First-principles data

GeTe in Pnma, #62 / r2SCAN+rVV10 / atomic volume: 28.4 A^3/atom; vs observed: GeTe (Fm-3m): volume = 27.27 Å³/atom (diffraction)
MgTa2O6 in P42/mnm / r²SCAN / r2SCAN-calculated ε<sub>inf</sub>: 4.68
Ti<sub>4</sub>Be<sub>5</sub>Si<sub>3</sub> in Pmn2<sub>1</sub>, #31 / r²SCAN / calculated density: 3.70 g cm⁻³ / energy above the convex hull of competing phases: 28 meV per atom / cohesion energy: 4.82 eV/atom / density of states at the Fermi energy: 0.41 per eV per atom
CuAgP<sub>4</sub> in Pc, #7, (100)-oriented surface / r²SCAN / γ<sub>surf</sub>: 0.40 J/m2
Sc<sub>6</sub>Al<sub>2</sub>N in Fm-3m, #225, (111)-oriented surface / r²SCAN / γ<sub>surf</sub>: 1.29 J/m2
LiGa2AsS2 in I-4m2 / r²SCAN / magnetic moment per atom: 0.00 μB per atom
BaPdS<sub>2</sub> in Cmcm, #63 / HSE / computed energy gap: 1.19 eV
HfTi<sub>4</sub>B<sub>4</sub>C<sub>3</sub> in P-3m1, #164 / r²SCAN / electron-phonon resistivity at 300 K: 8.8 μΩ·cm
Pd<sub>3</sub>Bi<sub>5</sub>Te in I4mm, #107 / GGA-PBEsol / atomic volume: 23.9 A^3/atom
AsNaP2S6 in #4 / r²SCAN / magnetic moment per atom: 0.00 μB per atom
CaPtSi in P2<sub>1</sub>3, #198 / r²SCAN / bulk modulus K: 92 GPa
Zn(NH2)F in I4mm / TASK / computed difference between the minimum direct gap and the fundamental gap with the TASK functional: 0.67 eV
Cs2WO2Cl4 in Imm2 / r²SCAN / bulk modulus K: 12 GPa
Cu<sub>2</sub>O in Cmce, #64 / r2SCAN+U / shear modulus: 8 GPa / Young modulus: 24 GPa; vs observed: Cu2O (Cu2O type, Pn-3m): shear modulus = 10.3 GPa (293 K, Hill average from single-crystal elastic constants, ultrasonic pulse); Cu2O (Pn-3m): Young's modulus = 30.12 GPa
Cd<sub>2</sub>ZnO<sub>3</sub> in Cmc2<sub>1</sub>, #36 / HSE06+D3 / frequency of the highest optical mode at Γ calculated with the HSE06 hybrid functional, neglecting LO–TO splitting: 549 cm-1 / fraction of the total IR intensity in the strongest line (HSE06): 31 % / IR intensity of the strongest mode (HSE06): 978 km/mol per formula unit / total IR intensity per unit volume (HSE06): 37.19 km/mol per Å³
LuIrSe<sub>2</sub>S in Pnma, #62 / HSE06+D3 / E<sub>f</sub>: -1.33 eV/atom